First-principles data

Calculations on CsCl-type LiAg with PET-OMat-S (machine-learned potential) yield a modulus of rigidity (Hill average) of 11.90 GPa, a VRH Young's modulus of 32.44 GPa, a second-order elastic constant C11 of 43.28 GPa, a second-order elastic constant C12 of 37.59 GPa, a second-order elastic constant C44 of 27.51 GPa and a ν (Hill average) of 0.363.
With r2SCAN, we obtain for rhombohedral AuAlTe2 [R-3m] an electronic DOS in a window of about ±0.2 eV centered on the Fermi energy of 0.399 states/eV per atom and an average vF of 7.006 10⁵ m/s.
Calculations on rhombohedral rubidium hexafluoroantimonate (RbSbF6) [R-3] (+2.4% biaxial strain in the (10-10) plane) with GW (G₀W₀@PBEsol) yield a calculated direct gap Eg,dir of 9.494 eV.
With rigid-ion Morse (force field), we obtain for monoclinic Mg4ZrTiO8 [C2/m] a compression modulus of 146 GPa.
With rev-vdW-DF2, we obtain for trigonal Pt3Se4Te2 [P3m1] an a-axis lattice constant of 3.892 Å, a lattice parameter c of 15.04 Å, a ρ_calc of 9.730 g cm⁻³, a nearest-neighbor distance averaged over all atoms of 2.596 Å, a smallest first-neighbour distance of tellurium of 2.653 Å and a longest Te bond length in the first coordination shell of 2.659 Å.
Calculations on cubic Ba2MnMoO6 [Fm-3m] (+3% biaxial strain in the (001) plane) with HSE06 yield a maximum local spin moment of 4.469 μB. Measurements on unstrained Ba2MnMoO6 (Fm-3m) find an ordered moment of 3.87 μB (for Mn, 1.5 K, neutron powder diffraction).
With r2SCAN, we obtain for cubic ordered Ga0.5Al0.5Ni [Fm-3m] an electronic DOS in a window of about ±0.2 eV centered on the Fermi energy of 0.407 states/eV per atom and an average vF of 7.420 10⁵ m/s.
With PET-OMAD-S (machine-learned potential), we obtain for tetragonal ordered Hf0.8Zr0.2N [I4/m] (+0.8% biaxial strain in the (001) plane) a total energy per atom referenced to zero strain of 2.883 meV atom⁻¹ and a mean biaxial stress (tension positive) of 4.950 GPa.
With LDA, we obtain for HgPbSTe [R3m] a heat of formation of -0.13 eV atom⁻¹.
Calculations on TiWSi4 [F222] (-0.8% biaxial strain in the (001) plane) with PBEsol yield an a-axis lattice constant of 4.616 Å, a unit cell dimension b of 8.128 Å, a lattice parameter c of 8.588 Å, a ρ_calc of 7.092 g cm⁻³, a nearest-neighbor distance averaged over all atoms of 2.511 Å and a smallest first-neighbour distance of titanium of 2.543 Å.
With PBE+U, we obtain for monoclinic Li6Mn5O12 [C2] a net magnetization of 0.74 Bohr magnetons per atom.
Calculations on tetragonal NaInClI [P4/mmm] with PBEsol yield a calculated direct gap Eg,dir of 0.755 eV.
With PBE, we obtain for trigonal ZnMnTe2 [P-3m1] (remark: not the ground state) an electronic DOS in a window of about ±0.2 eV centered on the Fermi energy of 0.520 states/eV per atom, an average vF of 4.113 10⁵ m/s, a spin polarisation of the electronic states near the Fermi level of 0.63 % and a maximum local spin moment of 4.025 μB.
Calculations on TiAl2 [Cmmm] (+2.25% uniaxial strain along [001]) with MEAM (force field) yield a total energy per atom referenced to zero strain of 3.165 meV atom⁻¹ and a tension-positive uniaxial stress of 2.819 GPa.
With PBE+D3(BJ), we obtain for monoclinic AsPN2Cl4 [Cm] (+4.5% uniaxial strain along [010], other dimensions held) a total energy per atom referenced to zero strain of 1.287 meV atom⁻¹ and a tension-positive uniaxial stress of 0.469 GPa.
With HSE06@PBE, we obtain for AgLiCl2 [R-3m] (+1% uniaxial strain along [0001], other dimensions held) a calculated VBM–CBM gap of 4.12 eV.